We ran DFT (PBEsol) on Al₂As₃In₂Sb (P4̄m2, tetragonal) (uniaxial [001] strain of -1.5%) and found that its strain energy is 0.922 meV/atom and its applied uniaxial stress (σ > 0 for tension) is -0.720 GPa.

We ran DFT (PBEsol) on rubidium hydrogen sulfide (P2₁/m, monoclinic) (under biaxial strain of +0.75% in the (010) plane) and found that its lowest Γ-point phonon frequency excluding acoustic modes (imaginary reported as negative) is 30.24 cm⁻¹, its one-third of the trace of the high-frequency dielectric tensor is 2.901 and its static refractive index n(0) averaged over directions is 1.703.

We ran MACE-MPA-0 (machine-learned potential) on Ba₃O₂Te (P3̄m1, trigonal) and found that its lowest Γ-point phonon frequency excluding acoustic modes (imaginary reported as negative) is 22.07 cm⁻¹.

We ran r2SCAN meta-GGA on Au₅Pd (R32, rhombohedral) (remark: without LO-TO splitting) and found that its highest phonon wavenumber at q = 0 (without LO–TO splitting) is 148 cm⁻¹.

We ran MACE-MPA-0 (machine-learned potential) on CaPtSi (P4/nmm, tetragonal) and found that its G_VRH is 26.27 GPa, its aggregate Young's modulus Y (VRH) is 70.35 GPa, its stiffness matrix element C11 is 121.5 GPa, its stiffness matrix element C12 is 18.62 GPa, its stiffness matrix element C13 is 67.81 GPa and its stiffness matrix element C33 is 128.7 GPa.

We ran vdW-DF-cx on P₂YZr (P4/mmm, tetragonal) and found that its atomic volume is 20 Å³/atom.

We ran DFT (PBEsol) on Ni₂Re (Cmcm, orthorhombic) and found that its density of states within about 0.2 eV of the Fermi energy is 0.745 states/eV per atom, its G_VRH is 117.8 GPa, its aggregate Young's modulus Y (VRH) is 312.4 GPa, its Poisson's ratio (Hill) is 0.326, its polycrystalline longitudinal elastic wave velocity vl is 5.627 km/s and its S-wave velocity of the polycrystalline material is 2.860 km/s.

When HfSnSi2CGe3 (Cm) is calculated with r2SCAN meta-GGA (remark: doubtful: two programs disagree under PBEsol), the cell length a is 13.46 Å.

We ran r²SCAN+D3(BJ) on HfSTe₅TiZr (P1, triclinic) and found that its atomic volume is 29 Å³/atom.

When wurtzite zinc(II) sulfide (P6₃mc, hexagonal) (under biaxial strain of +1% in the (101̄0) plane) is calculated with CHGNet 0.3.0+D3(BJ) (machine-learned potential), the atomic volume is 20 Å³/atom. In experiments on unstrained ZnS (P63mc), the volume is 19.81 Å³/atom (diffraction).

We ran DFT-LDA on Zn2Si (Fm-3m) and found that its bulk elastic modulus is 89 GPa.

When AgGa₅S₄Se₄ (P4̄2m, tetragonal) is calculated with r²SCAN+D3(BJ)-ATM, the ΔEf is -0.7 eV atom⁻¹.

When ordered CdS₀.₅Se₀.₅ (R3m, rhombohedral) (under biaxial strain of +3% in the (0001) plane) is calculated with HSEsol, the calculated E_gap is 1.4 eV.

We ran HSE06 hybrid DFT on tricopper silicide (Pm3̄m, cubic) and found that its density of states within about 0.2 eV of the Fermi energy is 0.226 states/eV per atom and its average Fermi velocity is 12.46 10⁵ m/s.

We ran r2SCAN meta-GGA on Ba₂BiK₂Sb (P4̄m2, tetragonal) and found that its cell length a is 5.875 Å, its c is 16.62 Å, its mass density is 3.958 g/cm^3, its mean nearest-neighbor separation is 3.592 Å, its minimum distance from Sb to its nearest neighbors is 3.581 Å and its maximum first-shell bond length around antimony is 3.589 Å.

We ran DFT (PBEsol) on Mo₂Nb₂RhTa (I4mm, tetragonal) (at a pressure of 16 GPa) (remark: without LO-TO splitting) and found that its highest phonon wavenumber at q = 0 (without LO–TO splitting) is 280 cm⁻¹.